DFT results

Within HSE06+D3(BJ), antifluorite magnesium silicide is found to have a calculated direct gap Eg,dir of 2.580 eV. Experimentally, it has a smallest direct gap of 2.1 eV (fluorite, Γ15 to Γ1 transition, from optical spectra).
Within LDA (VWN), potassium fluoride in Fm3̄m is found to have a calculated direct gap Eg,dir of 5.953 eV. In the lab, it shows a band gap of 11.0 eV (rock-salt, approximate).
wurtzite boron nitride (-3.6% (101̄0) biaxial strain) was studied in GW (G₀W₀@PBE), where its calculated direct gap Eg,dir equals 9.683 eV. Experimentally, BN (hexagonal (layered), P63/mmc) has a smallest direct gap of 6.42 eV (film, 300 K, photocurrent excitation spectroscopy).
tetragonal TlInSe2 in I4/mcm was studied in GW (G₀W₀@PBE), where its calculated direct gap Eg,dir equals 1.354 eV. In the lab, TlInSe2 (I4/mcm) shows a smallest direct gap of 1.36 eV (TlSe type, single crystal, forbidden direct transition, extrapolated to zero pressure, optical absorption).
delafossite AgInO2 in R-3m (at 10 GPa) was studied in GGA-PBEsol, where its calculated direct gap Eg,dir equals 1.194 eV. In experiments on AgInO2 (3-layer polytype, R-3m) at ambient pressure, the smallest direct gap is 3.0 eV (powder, diffuse reflectance).
zinc silicon nitride in R3̄m (+1.6% (0001) biaxial strain) was studied in HSE06@PBE, where its calculated direct gap Eg,dir equals 4.026 eV.
Within HSE, InAl₂NAs₂ in I4̄m2 (+2% (001) biaxial strain) is found to have a calculated direct gap Eg,dir of 0.608 eV.
LiTaO3 in P6322 was studied in PBE0@PBE, where its calculated direct gap Eg,dir equals 5.945 eV. Experimentally, LiTaO3 (R3c) has a smallest direct gap of 4.9 eV (298 K).
B₃N₂P in I4̄m2 (+1% (100) biaxial strain) was studied in GFN1-xTB (tight binding), where its calculated direct gap Eg,dir equals 3.748 eV.
Within HSE06@PBE, LiNbO2 in P63/mmc (at 16 GPa) is found to have a calculated direct gap Eg,dir of 2.537 eV.
Within GGA-PBEsol, B3 beryllium selenide is found to have a calculated direct gap Eg,dir of 4.264 eV. Experimentally, it has a smallest direct gap of 5.5 eV (zincblende, direct gap at zone centre).
potassium selenide in Fm3̄m (with the lattice vectors of K₂S) was studied in GW (G₀W₀@PBE), where its calculated direct gap Eg,dir equals 4.339 eV.
Within PBE+D3(BJ), tetragonal BaO2 in I4/mmm is found to have a calculated direct gap Eg,dir of 2.193 eV.
rock-salt calcium telluride was studied in rev-vdW-DF2, where its calculated direct gap Eg,dir equals 2.572 eV.
Ca₂ZnN₂ in I4/mmm (pressure: 4 GPa) was studied in GGA-PBE, where its calculated direct gap Eg,dir equals 1.010 eV. Experimentally, Ca2ZnN2 (crystalline Ca2ZnN2, I4/mmm) at ambient pressure has a smallest direct gap of 1.9 eV (powder).
cubic zinc(II) sulfide ([111] axis strained uniaxially by -1.5%) was studied in PBE+D3, where its calculated direct gap Eg,dir equals 2.337 eV. Measurements on unstrained ZnS (cubic, F-43m) find a band gap of 3.8 eV (single crystal).
LaPS₄ in I4̄ was studied in GGA-PBEsol, where its calculated direct gap Eg,dir equals 1.974 eV.
Within LDA, zinc telluride in F4̄3m (-1.2% (001) biaxial strain) is found to have a calculated direct gap Eg,dir of 1.116 eV. Measurements on unstrained ZnTe (F-43m) find a band gap of 2.26 eV.
Within LDA, half-Heusler ScPdSb (pressure: 6 GPa) is found to have a calculated direct gap Eg,dir of 1.365 eV.
Within GGA-PBEsol, KYS2 in R-3m is found to have a calculated direct gap Eg,dir of 2.874 eV.
Within HSE, magnesium germanium nitride in P3m1 (ε_biax = +3% in the (0001) plane, all other strains zero) is found to have a calculated direct gap Eg,dir of 1.004 eV. When MgGeN2 (Pna21) is measured, the band gap is 4.28 eV (film, optical transmittance).
BeZnS2 in P-4m2 (-2.4% uniaxial strain along [100]) was studied in HSEsol, where its calculated direct gap Eg,dir equals 3.965 eV.
BeTe in F-43m (-1.6% biaxial strain in the (001) plane) was studied in HSEsol, where its calculated direct gap Eg,dir equals 4.381 eV. Measurements on unstrained BeTe (F-43m) find a smallest direct gap of 4.1 eV (298 K).
magnesium cyanamide in R3̄m was studied in r²SCAN, where its calculated direct gap Eg,dir equals 5.228 eV.